Within RPBE, trigonal SnSi₄C₃Ge₂ (space group P3m1) (pressure: 2.5 GPa) is found to have a N(E) within ~0.2 eV of EF of 0.143 states/eV per atom.

Within PET-OMat-S (machine-learned potential), orthorhombic FePt₂Pd (space group Pmmm) (remark: without LO-TO splitting) is found to have a highest Γ-point phonon frequency of 215 1/cm.

Within GGA-PBEsol, pyrite-type silicon diarsenide (space group Pa3̄) is found to have an E_form of -0.01 eV per atom. In the lab, SiAs2 (Pbam) shows a formation enthalpy of -11.1 kJ/mol (298 K, direct synthesis drop calorimetry).

Within rigid-ion Morse (force field), SnSi3O8 (space group Pmm2) (+1% uniaxial strain along [001]) is found to have a volume of 9.3 Å3/atom.